* Mg4TaNbN6 (space group Cm): DFT-LDA (remark: doubtful: it includes the strain energy of another functional's geometry) ΔE_f -1.3 eV per atom
* cubic barium zirconate, -1% uniaxial deformation along [001]: B3PW91 calculated minimum direct band gap 5.173 eV; vs measured: unstrained BaZrO3 (cubic perovskite, Pm-3m): smallest direct gap = 4.86 eV (UV-visible transmittance)
* Y3Co2Zn (space group P4/mmm, #123): PBEsol+SOC density of states within about 0.2 eV of the Fermi energy 0.668 states/eV per atom, maximum site-projected spin moment 0.725 μB, magnitude of the largest atomic orbital magnetic moment 0.056 μB
* rubidium tellurate (Rb2TeO4) (space group I4/mmm, #139): SevenNet-l3i5 (machine-learned potential) ΔE_f -1.3 eV per atom
* TiCo2Al2 (space group I4/mmm, #139): r2SCAN meta-GGA (remark: doubtful) min. optical phonon freq. at Γ (imag. as negative) -157.2 1/cm
* LiYTe2 (space group R3m, #160): r2SCAN+D3(BJ) min. optical phonon freq. at Γ (imag. as negative) 23.80 1/cm
* Ba2O5I (space group C2, #5): SevenNet-0 (machine-learned potential) G_Hill 12.43 GPa, polycrystalline Young's modulus (Hill) 33.89 GPa, polycrystalline Poisson's ratio ν (Hill average) 0.364, polycrystalline P-wave velocity 3.549 km/s, v_t (polycrystal) 1.643 km/s, θ_D from elastic constants 197.5 K
* SrPbBrCl3 (space group Pmm2): r2SCAN meta-GGA (remark: doubtful: the cell and its end members may not have kept one structure) alloy formation enthalpy from the P4/mmm parent compounds SrPbCl4 and SrPbBr4 8.842 meV atom⁻¹
* MgTe (space group R3m): PET-OMAD-S (machine-learned potential) G_Hill 10.76 GPa, polycrystalline Young's modulus (Hill) 29.48 GPa, energy relative to zinc blende -0.88 meV atom⁻¹, polycrystalline Poisson's ratio ν (Hill average) 0.369, polycrystalline P-wave velocity 3.708 km/s, v_t (polycrystal) 1.687 km/s
* MgHfAg2 (space group Fm-3m, #225): r2SCAN meta-GGA elastic stiffness coefficient c44 64.22 GPa, polycrystalline Poisson's ratio ν (Hill average) 0.337, polycrystalline P-wave velocity 4.116 km/s, v_t (polycrystal) 2.039 km/s, θ_D from elastic constants 257.8 K
* CdNi (space group R-3m, #166): HSE06 hybrid DFT calculated energy band gap 0.0 eV
* Mg5S2Se2Te (space group R3m): HISS calculated minimum direct band gap 2.654 eV, orientationally averaged effective hole mass (harmonic average) 0.477 m_0
* Ta2Li (space group P2_1/m, #11), P = 15 GPa: HSE06 hybrid DFT min. optical phonon freq. at Γ (imag. as negative) 66.14 1/cm
* Hf2V3Co (space group R-3m, #166): DFT (PBEsol) (remark: without LO-TO splitting) maximum zone-center phonon frequency (no LO-TO splitting) 331 1/cm
* NiSbAs (space group Pmn2_1, #31): PET-OMat-S (machine-learned potential) ΔE_f -0.2 eV per atom
* Ta2V2GeSi (space group P4mm): LAK ΔE_f -0.5 eV per atom
* Zr3Pd4P4 (space group I-42m, #121): DFT-LDA density of states within about 0.4 eV of the Fermi energy 0.331 states/eV per atom
* CoB (space group P63/mmc): r2SCAN meta-GGA density of states within about 0.2 eV of the Fermi energy 0.189 states/eV per atom, mean magnitude of the group velocity on the Fermi surface 5.244 10⁵ m/s
* alpha-tin monosulfide, ε_biax = +2.4% in the (010) plane: HSE06 hybrid DFT calculated energy band gap 1.5 eV; vs measured: unstrained SnS (orthorhombic, Pnma): band gap = 1.08 eV
* W3Te4S2 (space group P1, #1): rVV10 ΔE_f -0.3 eV per atom
* Th3Se3H3IBr2 (space group Cm, #8): SevenNet-0+D3(BJ) (machine-learned potential) (remark: without LO-TO splitting) maximum zone-center phonon frequency (no LO-TO splitting) 1096 1/cm
* TiCo2Ni (space group P4/mmm, #123): r2SCAN meta-GGA (remark: doubtful) ΔE_f -0.3 eV per atom
* MgScZr (space group P4/nmm, #129): MACE-MPA-0 (machine-learned potential) ΔE_f 0.0 eV per atom
* RuSn (space group Pm-3m, #221): DFT (PBEsol) (remark: without LO-TO splitting) maximum zone-center phonon frequency (no LO-TO splitting) 165 1/cm